DFT results

LiCoCrF6 (P42nm) by DFT (r2SCAN) -> volume 10.8 Å³/atom
LiSb(BF4)F3 (Pmn21) by DFT-PBE -> density ρ 2.74 g/cm^3, ΔE vs. competing phases 35 meV atom⁻¹, cohesive energy (E$_{coh}$) 4.55 eV/atom
CrBTeO$_{5}$ (P2$_{1}$/m) by r2SCAN+U -> calculated VBM–CBM gap 2.57 eV
Cu$_{5}$ScSe$_{4}$ (I$\bar{4}$) by hybrid DFT (HSE06) -> calculated E$_{g}$^dir 1.90 eV
LiMnFeO$_{4}$ (Cm) by r2SCAN+U -> density ρ 4.36 g/cm^3, ΔE vs. competing phases 47 meV atom⁻¹
InIrS$_{3}$ (P2$_{1}$/c) by hybrid DFT (HSE06) -> calculated VBM–CBM gap 1.97 eV
NaPbLaF6 (P3) by DD-r2SCANH with spin-orbit coupling -> calculated VBM–CBM gap 7.94 eV
TiTa$_{3}$C$_{4}$ (Pm$\bar{3}$m) by DFT (r2SCAN) -> compression modulus 323 GPa
manganese difluoride (Pbcn) by r2SCAN+rVV10 -> volume 12.6 Å³/atom [measured: MnF2 (P42/mnm): volume 13.10 Å³/atom (diffraction)]
Li$_{2}$CaNi$_{9}$ (R$\bar{3}$m) by DFT (r2SCAN) -> net magnetic moment μ 0.40 μ_B/atom
CuBeInS3 (P61) by DFT (r2SCAN) -> density ρ 4.22 g/cm^3, ΔE vs. competing phases 38 meV atom⁻¹, cohesive energy (E$_{coh}$) 3.96 eV/atom
chromium(III) arsenate (P2$_{1}$/c) by r2SCAN+U -> maximum magnetic moment on an individual atom 2.39 Bohr magnetons, μ$_{0M}$ 0.00 T, energy by which FM order is favored over the best competing order -13.5 meV per magnetic atom